{"compound": "orthorhombic CrNiSi", "space_group": "Imma, no. 74", "method": "r²SCAN", "cell volume per atom [Å³ per atom]": 12}
{"compound": "trigonal ScCuBeP2", "space_group": "P3m1, no. 156", "method": "r²SCAN", "cell volume per atom [Å³ per atom]": 15}
{"compound": "tetragonal CeYBi", "space_group": "I4/mmm, no. 139", "method": "GGA-PBE", "cell volume per atom [Å³ per atom]": 29}
{"compound": "monoclinic H3B7O9", "space_group": "C2, no. 5", "method": "GGA-PBE", "cell volume per atom [Å³ per atom]": 27}
{"compound": "NiB2O4", "space_group": "P6122", "method": "r²SCAN+U", "cell volume per atom [Å³ per atom]": 8}
{"compound": "chalcopyrite CuGaSe2", "space_group": "I-42d, no. 122", "experiment": "volume = 21.76 Å³/atom (293 K, diffraction)", "method": "r²SCAN+rVV10", "cell volume per atom [Å³ per atom]": 22}
{"compound": "cubic KF", "space_group": "F-43m, no. 216", "experiment": "KF (Fm-3m): volume = 19.11 Å³/atom (diffraction)", "method": "r²SCANh", "cell volume per atom [Å³ per atom]": 25}
{"compound": "Na2CuIr2S5", "space_group": "R3m", "method": "r²SCAN", "cell volume per atom [Å³ per atom]": 18}
{"compound": "NbVS4", "space_group": "Pm", "method": "r²SCAN+rVV10", "cell volume per atom [Å³ per atom]": 19}
{"compound": "hexagonal YCo4Ni", "space_group": "P6/mmm, no. 191", "method": "r²SCAN", "cell volume per atom [Å³ per atom]": 14}
{"compound": "orthorhombic LiMn2BO6", "space_group": "Fdd2, no. 43", "method": "r²SCAN+U", "cell volume per atom [Å³ per atom]": 9}
{"compound": "orthorhombic Ba2VO2(PO4)", "space_group": "Cmcm, no. 63", "method": "r²SCAN+U", "cell volume per atom [Å³ per atom]": 15}
{"compound": "rock-salt TiN", "space_group": "Fm-3m", "experiment": "volume = 9.49 Å³/atom (diffraction)", "method": "r²SCAN", "cell volume per atom [Å³ per atom]": 10}
{"compound": "rhombohedral Eu2AlTaO6", "space_group": "R-3, no. 148", "method": "GGA-PBE", "cell volume per atom [Å³ per atom]": 12}
{"compound": "TlCuMnSe2", "space_group": "I-4m2", "method": "r²SCAN", "cell volume per atom [Å³ per atom]": 23}
{"compound": "tetragonal BaY2PdO5", "space_group": "P4/mbm, no. 127", "experiment": "volume = 13.78 Å³/atom (diffraction)", "method": "r²SCAN", "cell volume per atom [Å³ per atom]": 14}
{"compound": "cubic Li4CrBr6F", "space_group": "F-43m, no. 216", "method": "r²SCAN+U", "cell volume per atom [Å³ per atom]": 25}
{"compound": "orthorhombic Hf2WCoB4", "space_group": "Immm, no. 71", "method": "GGA-PBE", "cell volume per atom [Å³ per atom]": 12}
{"compound": "LiBiF6", "space_group": "R-3", "experiment": "volume = 13.55 Å³/atom (diffraction)", "method": "r²SCAN+rVV10", "cell volume per atom [Å³ per atom]": 13}
{"compound": "monoclinic Li3V3O8", "space_group": "C2, no. 5", "system": "NSP calculation", "method": "r²SCAN", "cell volume per atom [Å³ per atom]": 10}
{"compound": "tetragonal La2PdSe4", "space_group": "I4/mmm, no. 139", "method": "r²SCAN+rVV10", "cell volume per atom [Å³ per atom]": 27}
{"compound": "LiH4BO4", "space_group": "C2", "experiment": "LiH4BO4 (Pbca): volume = 7.76 Å³/atom (120 K, diffraction)", "method": "r²SCAN+rVV10", "cell volume per atom [Å³ per atom]": 8}
{"compound": "tetragonal Ba2Ti3V2O9", "space_group": "P4/mmm, no. 123", "method": "GGA-PBE", "cell volume per atom [Å³ per atom]": 12}
{"compound": "triclinic Fe4Br3F5", "space_group": "P1, no. 1", "method": "r²SCAN+rVV10", "cell volume per atom [Å³ per atom]": 18}